Cr2MnP3 (P-3m1), on the lattice of Cr2MnAs3
functional: PBEsol
avg. NN distance rNN: 2.477 Å
⟨dNN⟩ (P site, 6-fold coordination): 2.482 Å

Ge₂SSe (Pmn2₁), ε_biax = -1% in the (010) plane
functional: rev-vdW-DF2
harmonic average of the effective mass of holes over crystal directions: 0.266 m_0

BaCaTi₂O₆ (Pm)
functional: revPBE
computed band gap: 2.09 eV

moissanite-6H (SiC), input structure in space group P63mc
functional: PET-OMAD-S (machine-learned potential)
volume: 10.3 Å³ per atom
observed: volume 10.36 Å³/atom (6-layer polytype, diffraction)

Sb₂FeAlO₆ (C2/m)
functional: PBEsol
volume: 11.0 Å³ per atom

half-Heusler TiNiGe
functional: PBE
volume: 15.2 Å³ per atom

CdMgGe₂O₆ (R3)
functional: MACE-MPA-0 (machine-learned potential)
elastic tensor component C44: 53.27 GPa
ν (Hill average): 0.299
longitudinal sound velocity vl (polycrystalline): 6.649 km/s
vt (polycrystal): 3.557 km/s
θD from elastic constants: 533.4 K

B19 MoIr (Pmma)
functional: PBEsol
ρ: 16.45 g/cm3
avg. NN distance rNN: 2.702 Å
unit-cell edge length a: 4.410 Å
length of lattice vector b: 2.748 Å
unit-cell edge length c: 4.800 Å
⟨dNN⟩ (Mo site, 12-fold coordination): 2.738 Å
observed: a = 4.429, b = 2.752, c = 4.804 Å (diffraction, on the paper's own axes)

Ti₃Pt₃GeSi₂ (P-6), +3.38% shear deformation between [1-100] and [0001]
functional: PBEsol
computed band gap: 0.00 eV

SiGe (P-3m1)
functional: PBEsol
lowest optical phonon frequency at Γ (imaginary shown as negative): 72.19 cm-1

YGaAlN₃ (C2/m)
functional: PBEsol
volume: 11.0 Å³ per atom

Mo2S3Se, sheet, +0.5% biaxial strain in its plane
functional: PBEsol
avg. NN distance rNN: 2.412 Å
geometric thickness (center to center of the outermost atoms): 3.261 Å
shortest bond length from Mo to its first coordination sphere: 2.387 Å
longest Mo bond length in the first coordination shell: 2.520 Å